DFT results

According to TPSS, AlB2-type TaB2 (space group P6/mmm) (-1.5% uniaxial strain along [0001], other dimensions held) has a calculated band gap Eg of 0.0 eV. Experiment gives unstrained TaB2 (P6/mmm) a band gap of 0 eV (metallic, no gap).

According to mBJ, MgHg3Se2Te2 (space group Cmm2) (using the MgCd3Se2Te2 cell parameters) has an optical absorption threshold at 10 per micron of 2.077 eV, a reflectance at 589 nm of 30.27 %, a n(589 nm) of 3.360, a n(193 nm) of 2.259 and an Im(ñ) at 193 nm of 1.848.

At the DFT (r2SCAN) level, cesium arsenate (space group Imm2) shows a CBM effective mass of 0.42 mₑ.

At the LDA+SOC level, L12 CoPt3 (+0.5% uniaxial strain parallel to [001]) shows a magnetic moment per atom of 0.6 μ_B/atom. Experiment gives unstrained Co0.25Pt0.75 (Pm-3m) a saturation moment per atom of 0.61 μB.

According to GW (G₀W₀@r2SCAN), La2CdPtO6 (space group R-3) has a calculated minimum direct energy gap of 3.453 eV.

At the B1WC level, ferroelectric orthorhombic hafnium oxide (-1.5% uniaxial strain parallel to [001]) shows a calculated band gap Eg of 5.8 eV. As measured, unstrained HfO2 (phase not stated) has a band gap of 5.5 eV (approximate).

According to PET-OMAD-S (machine-learned potential), Ta6V2Au (space group Immm) has a volume of 17 A^3/atom.

According to DFT-PBEsol, CuHfN2 (space group I4_1/amd) has an E_f of -0.8 eV atom⁻¹.